DFT results

According to PET-OMAD-S (machine-learned potential), tetragonal ordered Sn0.5Si0.5C [P-4m2] has a volume per atom of 12.9 Å^3/atom.

At the LDA level, cubic GeS [Fm-3m] (with the lattice vectors of GeSe) shows a K_0 of 46 GPa. When unstrained GeS (alpha-SnS type, Pnma) is measured, the bulk modulus is 40.7 GPa.

At the PET-MAD-S 1.6+D3(BJ) (machine-learned potential) level, orthorhombic SbTaF8 [Cmmm] shows a lowest ω_opt(Γ) (< 0 if imaginary) of -163.6 cm-1.

According to LDA, monoclinic manganese chloride (MnCl2) [C2/m] has a net spin moment of 0.00 Bohr magnetons per atom.

At the PBEsol level, a 2D slab of chromium chloride (CrCl3) shows a lowest ω_opt(Γ) (< 0 if imaginary) of 108.1 cm-1.

According to r²SCAN, orthorhombic hafnium zirconium ruthenium nitride (Hf2ZrRuN4) [Pmmm] has a density of states within about 0.2 eV of the Fermi energy of 0.336 states/eV per atom.

At the GW (G0W0 from PBE) level, GeSnO4 [P-4m2] shows a calculated band gap of 1.29 eV.

At the HSE06 level, rock-salt GeSe [Fm-3m] shows a calculated lowest direct band-gap energy E_dir of 0.178 eV. Experimentally, GeSe (Pnma) has a smallest direct gap of 1.15 eV (single crystal, room-temperature absorption).

According to LAK, tetragonal barium strontium zirconium oxide (BaSrZr2O6) [P4/mmm] has a calculated lowest direct band-gap energy E_dir of 4.210 eV.

At the rev-vdW-DF2 level, hexagonal molybdenum tantalum telluride (MoTaTe4) [P-6m2] shows a formation energy per atom of -0.27 eV atom⁻¹.

According to r²SCAN, tetragonal SiO2 [I4/mmm] has a calculated lowest direct band-gap energy E_dir of 6.031 eV. In experiments on SiO2 (P42/mnm), the optical gap is 8.75 eV (single crystal, 290 K, optical absorption threshold).

According to GW (G0W0 from PBE), HfTi3O8 [P-4m2] has a calculated lowest direct band-gap energy E_dir of 3.878 eV.

According to PBEsol+D3(BJ), InGaPSb [Pmm2] (+2.4% biaxial strain in the (100) plane) (remark: without LO-TO splitting) has an ω_max(Γ) of 307 cm-1.

According to HSE06@PBE, Mg5ZnO6 [P31m] has a calculated lowest direct band-gap energy E_dir of 4.683 eV.

According to PET-MAD-S 1.6 (machine-learned potential), orthorhombic tungsten molybdenum sulfide (W2MoS9) [Cmmm] has a lowest ω_opt(Γ) (< 0 if imaginary) of -120.6 cm-1.

At the WC level, Zr2CrB2 [P4/mbm] (no spin) shows a density of states within about 0.2 eV of the Fermi energy of 0.722 states/eV per atom.

At the PBE level, tetragonal AlAsO4 [I-4] ((001) in-plane biaxial strain of -1.6%) shows a calculated lowest direct band-gap energy E_dir of 4.536 eV.

At the r2SCAN+rVV10 level, rhombohedral Ge2GaSbTe5 [R3m] shows a formation energy per atom of -0.11 eV atom⁻¹.

At the PBE level, monoclinic Ru2Pt intermetallic [C2/c] shows a density of states within about 0.2 eV of the Fermi energy of 1.058 states/eV per atom, an unscreened plasma energy averaged over polarisation directions of 4.731 eV and a product of resistivity and electron mean free path, averaged over directions of 8.115 10⁻¹⁶ Ω m².

At the LDA level, tetragonal sodium bismuth titanium oxide (NaBiTi2O6) [P4/mmm] shows a CBM effective mass of 0.67 m_e.

At the PBEsol level, super-tetragonal BiFeO3 (with the lattice vectors of BiRuO3) shows a net spin moment of 0.69 Bohr magnetons per atom. Experimentally, BiFeO3 (perovskite) has a saturation moment per atom of 0.01 μB (in a saturating field, 5 K, weak ferromagnetism of canted antiferromagnet, epitaxial film, SQUID magnetometry).

According to rVV10, Re2SSe2Te [P3m1] (on the lattice of Sn2SSe2Te) has a nearest-neighbor distance averaged over all atoms of 2.688 angstrom and an average Re-site bond length (first coordination sphere) of 2.668 angstrom.

At the r²SCAN level, rhombohedral ordered Ga0.5Al1.5O3 [R3] (sheared by +2.25% between the [1-100] and [11-20] axes) shows a calculated band gap of 5.30 eV. In experiments on Ga0.5Al1.5O3 (alloy, R-3c), the band gap is 7.88 eV (film, XPS energy-loss onset).

According to PBE+D3, Se [C2/m] (remark: doubtful: the k-mesh, or the interpolation on it, may be too coarse) has a density of states within about 0.2 eV of the Fermi energy of 0.280 states/eV per atom.

According to LDA, tetragonal Zn3S2Te [I-4m2] has a lowest ω_opt(Γ) (< 0 if imaginary) of 50.93 cm-1.

At the PBE level, tetragonal sodium magnesium arsenide (NaMgAs) [P4/nmm] ((001) in-plane biaxial strain of +2.4%) shows a volume per atom of 24.1 Å^3/atom. In the lab, unstrained NaMgAs (P4/nmm) shows a volume of 23.18 Å³/atom (diffraction).

According to r²SCAN, ZnSiO3 [C2/m] (+3% uniaxial strain along [010]) (remark: without LO-TO splitting) has an ω_max(Γ) of 927 cm-1.

At the PBE level, GaS [P63/mmc] (started as NiAs type) shows a density of states within about 0.2 eV of the Fermi energy of 0.296 states/eV per atom and a Fermi velocity averaged over the Fermi surface of 7.610 10⁵ m/s.

According to PBEsol, RhPd [P4/mmm] (on the lattice of CoPd) has a nearest-neighbor distance averaged over all atoms of 2.618 angstrom and a mean distance d_avg of the 12 nearest atoms from the Rh site of 2.622 angstrom.

According to BLYP, Ba2LaNbO6 [C2/m] (-2.4% biaxial strain in the (010) plane) has a calculated band gap of 3.16 eV.

At the PBEsol level, orthorhombic HfSiO4 [Cmmm] shows a K_0 of 259 GPa.

According to PBEsol, C14 HfFe2 [P63/mmc] has a density of states within about 0.4 eV of the Fermi energy of 0.918 states/eV per atom, a degree of spin polarisation around E_F of -6.31 % and a highest spin magnetic moment among all atomic sites of 1.738 Bohr magnetons.